{"compound": "SrCa2F6", "space_group": "I4/mmm", "method": "r2SCAN+D3(BJ)", "volume [Å^3/atom]": 14.2}
{"compound": "hexagonal niobium diboride", "system": "+0.5% strain applied along the [1-100] axis", "method": "PBEsol", "volume [Å^3/atom]": 9.1}
{"compound": "Zr2N2O", "space_group": "I4/mmm", "method": "PBEsol", "volume [Å^3/atom]": 17.6}
{"compound": "Fe2CoPd", "space_group": "P4/mmm", "system": "-2.4% strain applied along the [001] axis", "method": "SevenNet-l3i5 (machine-learned potential)", "remark": "doubtful: it relaxed to a cell whose proportions differ from the given one's by over 8%", "volume [Å^3/atom]": 12.7}
{"compound": "SnMoTe4", "space_group": "P2_1/m", "system": "at 3 gigapascals", "method": "PBE+D3(BJ)", "volume [Å^3/atom]": 25.3}
{"compound": "ordered W0.25Mo0.75Te2", "space_group": "Imm2", "method": "rev-vdW-DF2", "volume [Å^3/atom]": 25.4}
{"compound": "CdCuF4", "space_group": "P4/mmm", "method": "MACE-MPA-0 (machine-learned potential)", "remark": "not the ground state", "volume [Å^3/atom]": 12.3, "expt.": "CdCuF4 (I4/mcm): volume 12.21 Å³/atom (293 K, diffraction)"}
{"compound": "Ga5BAs6", "space_group": "P3m1", "method": "GFN1-xTB (tight binding)", "volume [Å^3/atom]": 22.2}
{"compound": "CuAu-I ordered In0.5Ga0.5As", "space_group": "P-4m2", "system": "at 4.5 gigapascals", "method": "revTPSS", "volume [Å^3/atom]": 24.0}
{"compound": "Sr2HfTiO6", "space_group": "Pmm2", "system": "(010)-plane biaxial strain: +1.5%", "method": "PET-OMat-S (machine-learned potential)", "volume [Å^3/atom]": 13.7}
{"compound": "ordered W0.5Mo0.5O3", "space_group": "P2_1/m", "system": "(001)-plane biaxial strain: -1%", "method": "PBEsol", "volume [Å^3/atom]": 13.8}
{"compound": "alabandite (manganous sulfide)", "system": "(001)-plane biaxial strain: -2.4%", "method": "rev-vdW-DF2", "remark": "not the ground state", "volume [Å^3/atom]": 15.2, "expt.": "unstrained MnS (Fm-3m): volume 17.82 Å³/atom (diffraction)"}
{"compound": "Li2TaNbO6", "space_group": "R3", "system": "at 12 gigapascals", "method": "PET-MAD-S 1.6 (machine-learned potential)", "volume [Å^3/atom]": 10.0}
{"compound": "WNbO4", "space_group": "Cmmm", "system": "+3% biaxial strain in the (001) plane", "method": "rev-vdW-DF2", "volume [Å^3/atom]": 12.1}
{"compound": "Ag2PdO2", "space_group": "Immm", "system": "(001)-plane biaxial strain: +1.2%", "method": "PBE", "volume [Å^3/atom]": 14.3, "expt.": "unstrained Ag2PdO2 (Immm): volume 13.56 Å³/atom (diffraction)"}
{"compound": "CoAgAl", "space_group": "Pm", "system": "at 2.5 gigapascals", "method": "EAM (force field)", "volume [Å^3/atom]": 15.0}
{"compound": "CsCl-type CaHg", "space_group": "Pm-3m", "method": "PET-OMat-S (machine-learned potential)", "volume [Å^3/atom]": 27.5}
{"compound": "Co3NiSi8", "space_group": "Cmmm", "system": "at 4 gigapascals", "method": "PET-MAD-S 1.6 (machine-learned potential)", "volume [Å^3/atom]": 12.3}
{"compound": "KLaZrTiO6", "space_group": "F-43m", "method": "LAK", "volume [Å^3/atom]": 13.3}
{"compound": "NbMo", "space_group": "Pm-3m", "method": "PET-MAD-S 1.6 (machine-learned potential)", "volume [Å^3/atom]": 16.9}
{"compound": "Al2GaNP2", "space_group": "P3m1", "system": "at 1.5 gigapascals", "method": "PBE", "volume [Å^3/atom]": 17.4}
{"compound": "La2PbHfO6", "space_group": "R-3", "system": "at 3 GPa", "method": "SevenNet-l3i5+D3(BJ) (machine-learned potential)", "volume [Å^3/atom]": 15.8}
{"compound": "fluorite-type chromium(IV) oxide", "method": "MACE-MPA-0 (machine-learned potential)", "volume [Å^3/atom]": 9.6, "expt.": "CrO2 (P42/mnm): volume 9.50 Å³/atom (diffraction)"}
{"compound": "CoNiGe2", "space_group": "Pmn21", "system": "+1% biaxial strain in the (001) plane", "method": "PBE", "volume [Å^3/atom]": 13.6}